Simulation summary

Al$_{5}$Ni$_{4}$Ta (space group #123); BLYP (remark: doubtful: it includes the strain energy of another functional's geometry); E$_{form}$: -0.55 eV/atom
ordered Pb$_{2}$SnS$_{1.5}$Se$_{1.5}$ (space group #8), under biaxial strain of -1.5% in the (100) plane; DFT (PBEsol); strain energy per atom: 2.654 meV atom⁻¹; mean in-plane stress σ$_{∥}$ (positive = tensile): -1.082 GPa
V$_{2}$Ca$_{3}$O$_{7}$ (space group #139); DFT (PBEsol); total magnetic moment per atom: 0.01 μB/atom
Fe$_{2}$MgSr$_{3}$O$_{9}$ (space group #164); SOGGA11; total magnetic moment per atom: 0.00 μB/atom
V$_{2}$Ti$_{2}$C$_{3}$N (space group #166); optB88-vdW (remark: doubtful: it includes the strain energy of another functional's geometry); E$_{form}$: -1.03 eV/atom
Ca2LaPt2PdCd3 (space group Amm2); DFT-LDA; DOS within ~0.2 eV of E$_{F}$: 0.489 states/eV per atom
AuNa$_{3}$Te$_{2}$ (space group #214), uniaxially strained by +2.4% along [111]; DFT (PBEsol); volume: 30.1 Å3/atom
AgGe$_{2}$Te$_{3}$ (space group #12), Immm site ordering; MACE-MPA-0 (machine-learned potential); volume: 26.4 Å3/atom
ordered SrS$_{0.25}$Se$_{0.75}$ (space group #123); SevenNet-0 (machine-learned potential); E$_{form}$: -2.08 eV/atom
SnZrFr$_{8}$Te$_{8}$ (space group #38); HSE06 hybrid DFT; E$_{form}$: -1.04 eV/atom
Pt3Al (space group Pmmn); DFT (PBEsol); E$_{form}$: -0.58 eV/atom; vs measured: Pt3Al (P4/mbm): formation enthalpy = -0.7255 eV/atom (quoted from the de Boer 1988 and Pretorius 1991 compilations)
Pt$_{2}$PdSb$_{2}$ (space group #166); DFT (PBEsol); DOS within ~0.2 eV of E$_{F}$: 0.366 states/eV per atom; G$_{Hill}$: 30.47 GPa; Young's modulus (Voigt–Reuss–Hill average): 85.42 GPa; C$_{11}$: 175.3 GPa; C$_{12}$: 141.9 GPa; C$_{13}$: 111.5 GPa
AgPt$_{4}$La (space group #216); DFT-LDA; E$_{form}$: -0.70 eV/atom
NiLa$_{2}$S$_{4}$ (space group #69); r2SCAN meta-GGA; volume: 21.6 Å3/atom
MgTiO$_{3}$ (magnesium titanium trioxide) (space group #63); r2SCAN meta-GGA; directional harmonic mean hole mass ⟨1/m$_{h}$*⟩⁻¹: 0.791 m_0; G$_{Hill}$: 69.07 GPa; Young's modulus (Voigt–Reuss–Hill average): 184.3 GPa; ν$_{H}$: 0.334; longitudinal acoustic velocity (polycrystalline average): 8.185 km s⁻¹; vs measured: MgTiO3 (ilmenite structure, R-3): longitudinal speed of sound = 8.38 km/s (polycrystal)
NiPtLa$_{2}$ (space group #26); PET-OMat-S (machine-learned potential); lowest ω$_{opt}$(Γ) (< 0 if imaginary): 47.00 cm-1
Li6PO5I (space group F-43m); DFT-LDA; computed electronic band gap: 5.51 eV
GaPtV (space group #63); PBEsol+DMFT; largest lasting magnetic moment of any d shell in the paramagnetic regime: 1.146 Bohr magnetons; largest instantaneous d-shell magnetic moment: 2.199 Bohr magnetons; mass enhancement factor: 1.986
Cu$_{2}$Ag$_{2}$Ni$_{3}$ (space group #12); DFT (PBEsol); E$_{form}$: 0.18 eV/atom
ordered Sn$_{0.125}$Ge$_{0.125}$Si$_{0.75}$ (space group #1); HSE06 hybrid DFT; computed electronic band gap: 1.05 eV
Cd3Hg2Se5 (space group Imm2); r2SCAN meta-GGA; G$_{Hill}$: 14.54 GPa; Young's modulus (Voigt–Reuss–Hill average): 39.86 GPa; ν$_{H}$: 0.370; longitudinal acoustic velocity (polycrystalline average): 3.311 km s⁻¹; v$_{t}$ (polycrystal): 1.503 km s⁻¹
TeSeO$_{4}$ (space group #46), under biaxial strain of -4.5% in the (100) plane; mTASK; computed electronic band gap: 3.78 eV
ordered Sn$_{0.25}$Ge$_{0.75}$S (space group #47); PET-OMAD-S (machine-learned potential); E$_{form}$: -0.31 eV/atom
PdBr2 (space group Pa-3); PBEsol+DMFT; largest lasting magnetic moment of any d shell in the paramagnetic regime: 0.152 Bohr magnetons; largest instantaneous d-shell magnetic moment: 0.962 Bohr magnetons; mass enhancement factor: 1.216